Calculated properties

Task: estimate the DFT (PBEsol) result for InGaAl2As2Sb2 (Fmm2).
Answer: shear modulus (Hill average) 30.70 GPa, Young's modulus (Hill average) 78.20 GPa, highest zone-centre vibration of the computed cell 331.6 cm⁻¹ and energy of mixing from GaAlAsSb and InAlAsSb in the Pmm2 structure -1.303 meV/atom

Task: estimate the MACE-MPA-0 (machine-learned potential) result for rhombohedral ordered Na0.5Li0.5Ta0.5Nb0.5O3 (R3, No. 146).
Answer: shear modulus (Hill average) 56.50 GPa, Young's modulus (Hill average) 142.2 GPa, elastic constant C11 182.2 GPa, elastic constant C12 49.24 GPa, elastic constant C13 56.74 GPa and elastic constant C33 195.2 GPa

Q: What does DFT (PBE) give for tetragonal ordered Sr1.5Ca0.5HgSn (P-4m2, No. 115)?
A: The shear modulus (Hill average) is 23.93 GPa, the Young's modulus (Hill average) is 57.42 GPa, the highest zone-centre vibration of the computed cell is 146.5 cm⁻¹, the energy of mixing from Sr2HgSn and Ca2HgSn in the Fm-3m structure is 6.089 meV/atom, the Poisson's ratio (Hill average) is 0.200 and the longitudinal speed of sound in a polycrystal is 3.234 km/s.

Q: What does PET-OMat-S+D3(BJ) (machine-learned potential) give for monoclinic Mg2ZnSi3N6 (Cm, No. 8)?
A: The shear modulus (Hill average) is 87.18 GPa, the Young's modulus (Hill average) is 221.6 GPa, the highest zone-centre vibration of the computed cell is 1029 cm⁻¹ and the energy of mixing from ZnSiN2 and MgSiN2 in the R3m structure is -10.09 meV/atom.

Q: What does SevenNet-l3i5 (machine-learned potential) give for rhombohedral ordered ScAl0.25Ga0.75O3 (R3, No. 146)?
A: The shear modulus (Hill average) is 79.64 GPa, the Young's modulus (Hill average) is 208.9 GPa, the highest zone-centre vibration of the computed cell is 677.2 cm⁻¹ and the energy of mixing from ScAlO3 and ScGaO3 in the R32 structure is 0.032 meV/atom.

Q: What does optB88-vdW give for cubic ordered InSb0.25As0.75 (P-43m, No. 215) (remark: doubtful: the k-mesh, or the interpolation on it, may be too coarse)?
A: The shear modulus (Hill average) is 16.74 GPa, the Young's modulus (Hill average) is 44.78 GPa, the Poisson's ratio (Hill average) is 0.337, the Vickers hardness (empirical estimate) is 2.528 GPa, the longitudinal speed of sound in a polycrystal is 3.592 km/s and the transverse speed of sound in a polycrystal is 1.779 km/s.

Task: estimate the DFT (PBE) result for Ca4SnPbO8 (P2/m).
Answer: shear modulus (Hill average) 56.63 GPa, Young's modulus (Hill average) 145.0 GPa, highest zone-centre vibration of the computed cell 564.5 cm⁻¹, energy of mixing from Ca2PbO4 and Ca2SnO4 in the Pbam structure 3.427 meV/atom, Poisson's ratio (Hill average) 0.280 and longitudinal speed of sound in a polycrystal 5.934 km/s

Task: estimate the SevenNet-0 (machine-learned potential) result for rhombohedral ordered Hg0.2Zn0.8S (R3m, No. 160).
Answer: shear modulus (Hill average) 25.47 GPa, Young's modulus (Hill average) 67.52 GPa, elastic constant C11 103.9 GPa, elastic constant C12 47.05 GPa, elastic constant C13 40.63 GPa and elastic constant C33 116.8 GPa

Q: What does MACE-MPA-0+D3(BJ) (machine-learned potential) give for triclinic ordered Si1.5Ge0.5N2O (P1, No. 1)?
A: The shear modulus (Hill average) is 79.10 GPa, the Young's modulus (Hill average) is 187.0 GPa and the energy of mixing from Si2N2O and Ge2N2O in the Cmc21 structure is 2.364 meV/atom.

Q: What does Stillinger-Weber (force field) give for Zn2SeTe (P2) (remark: doubtful: it relaxed to a cell whose proportions differ from the given one's by over 8%)?
A: The shear modulus (Hill average) is 24.77 GPa, the Young's modulus (Hill average) is 68.24 GPa, the Poisson's ratio (Hill average) is 0.378, the longitudinal speed of sound in a polycrystal is 4.671 km/s, the transverse speed of sound in a polycrystal is 2.072 km/s and the elastic Debye temperature is 240.4 K.

Task: estimate the PET-OMat-S (machine-learned potential) result for rhombohedral ZnAl3C3 (R3m, No. 160).
Answer: shear modulus (Hill average) 72.87 GPa, Young's modulus (Hill average) 187.7 GPa, elastic constant C11 265.6 GPa, elastic constant C12 127.0 GPa, elastic constant C13 76.32 GPa and elastic constant C33 244.4 GPa

Q: What does EAM (force field) give for fcc aluminium?
A: The shear modulus (Hill average) is 32.23 GPa, the Young's modulus (Hill average) is 85.38 GPa, the elastic constant C11 is 116.6 GPa, the elastic constant C12 is 63.19 GPa, the elastic constant C44 is 36.56 GPa and the Poisson's ratio (Hill average) is 0.324.
Experiment gives Al (Fm-3m) a shear modulus of 27.2 GPa (A1 (fcc), polycrystal), a Young's modulus of 68.9 GPa (wire), a C11 of 108 GPa (fcc), a C12 of 62 GPa (fcc), a C44 of 28 GPa (fcc) and a Poisson's ratio of 0.33 (cast).

Task: estimate the PBE+D3(BJ) result for monoclinic SnPtS2Se2 (C2/m, No. 12).
Answer: shear modulus (Hill average) 23.77 GPa, Young's modulus (Hill average) 59.06 GPa and Poisson's ratio (Hill average) 0.242

Q: What does DFT (PBEsol) give for monoclinic Y3InO6 (Pc, No. 7)?
A: The shear modulus (Hill average) is 63.66 GPa, the Young's modulus (Hill average) is 168.2 GPa, the highest zone-centre vibration of the computed cell is 568.8 cm⁻¹, the energy of mixing from In2O3 and Y2O3 in the Pbcn structure is 11.77 meV/atom, the Poisson's ratio (Hill average) is 0.321 and the longitudinal speed of sound in a polycrystal is 6.402 km/s.

Task: estimate the PET-OMat-S (machine-learned potential) result for orthorhombic Hf4TlSn2 (Cmmm, No. 65).
Answer: shear modulus (Hill average) 51.25 GPa, Young's modulus (Hill average) 132.0 GPa, highest zone-centre vibration of the computed cell 227.5 cm⁻¹ and energy of mixing from Hf4Tl3 and Hf4Sn3 in the P6/mmm structure -11.65 meV/atom

Q: What does MEAM (force field) give for Fe3CoNi3 (Imm2)?
A: The shear modulus (Hill average) is 69.13 GPa and the Young's modulus (Hill average) is 184.3 GPa.

Q: What does MACE-MPA-0 (machine-learned potential) give for monoclinic PdNi7Ge4Si4 (Pm, No. 6)?
A: The shear modulus (Hill average) is 60.31 GPa, the Young's modulus (Hill average) is 158.8 GPa and the Poisson's ratio (Hill average) is 0.316.

Task: estimate the SevenNet-l3i5 (machine-learned potential) result for Ti3Ge2Si4 (C222).
Answer: shear modulus (Hill average) 62.10 GPa, Young's modulus (Hill average) 162.2 GPa and highest zone-centre vibration of the computed cell 375.7 cm⁻¹

Q: What does MACE-MPA-0 (machine-learned potential) give for Hf2SiGeO8 (Cmmm)?
A: The shear modulus (Hill average) is 115.6 GPa, the Young's modulus (Hill average) is 293.4 GPa, the highest zone-centre vibration of the computed cell is 802.2 cm⁻¹, the Poisson's ratio (Hill average) is 0.269, the longitudinal speed of sound in a polycrystal is 6.943 km/s and the transverse speed of sound in a polycrystal is 3.901 km/s.

Q: What does rigid-ion Morse (force field) give for orthorhombic ordered Al2Sn0.5Si0.5O5 (Amm2, No. 38) (remark: doubtful: it relaxed to a cell whose proportions differ from the given one's by over 8%)?
A: The shear modulus (Hill average) is 74.89 GPa, the Young's modulus (Hill average) is 199.5 GPa, the highest zone-centre vibration of the computed cell is 959.4 cm⁻¹, the Poisson's ratio (Hill average) is 0.332, the longitudinal speed of sound in a polycrystal is 8.345 km/s and the transverse speed of sound in a polycrystal is 4.185 km/s.

Task: estimate the PET-OMat-S (machine-learned potential) result for cubic nickel (Ni) (Fm-3m, No. 225).
Answer: shear modulus (Hill average) 93.11 GPa, Young's modulus (Hill average) 242.9 GPa, elastic constant C11 283.6 GPa, elastic constant C12 168.2 GPa, elastic constant C44 128.4 GPa and Poisson's ratio (Hill average) 0.304
In experiments on it, the shear modulus is 76 GPa (typical value), the Young's modulus is 210 GPa (298 K), the C11 is 244 GPa (single crystal, 298 K), the C12 is 147.3 GPa (cubic, single crystal, 298 K), the C44 is 125 GPa (fcc) and the Poisson's ratio is 0.31 (polycrystal, 295 K).

Task: estimate the PET-OMat-S (machine-learned potential) result for rhombohedral K2Pb3P (R-3m, No. 166) (remark: doubtful: it relaxed to a cell whose proportions differ from the given one's by over 8%).
Answer: shear modulus (Hill average) 12.38 GPa, Young's modulus (Hill average) 31.98 GPa, highest zone-centre vibration of the computed cell 122.9 cm⁻¹, energy of mixing from KPb2 and KP2 in the Fd-3m structure 25.43 meV/atom, Poisson's ratio (Hill average) 0.291 and longitudinal speed of sound in a polycrystal 2.624 km/s

Q: What does EAM (force field) give for tetragonal FeCoNi (I4mm, No. 107)?
A: The shear modulus (Hill average) is 56.29 GPa, the Young's modulus (Hill average) is 150.6 GPa, the elastic constant C11 is 265.1 GPa, the elastic constant C12 is 59.92 GPa, the elastic constant C13 is 142.8 GPa and the elastic constant C33 is 174.3 GPa.
As measured, FeCoNi (alloy, Fm-3m) has a shear modulus of 65 GPa (isotropic average from single-crystal sound velocities). As measured, FeCoNi (Fm-3m) has a Young's modulus of 162 GPa (polycrystal).

Q: What does PET-OMAD-S (machine-learned potential) give for rhombohedral ordered Mg0.125Hg0.375Zn0.5S (R3m, No. 160)?
A: The shear modulus (Hill average) is 22.91 GPa, the Young's modulus (Hill average) is 61.52 GPa, the elastic constant C11 is 97.69 GPa, the elastic constant C12 is 46.20 GPa, the elastic constant C13 is 45.56 GPa and the elastic constant C33 is 119.1 GPa.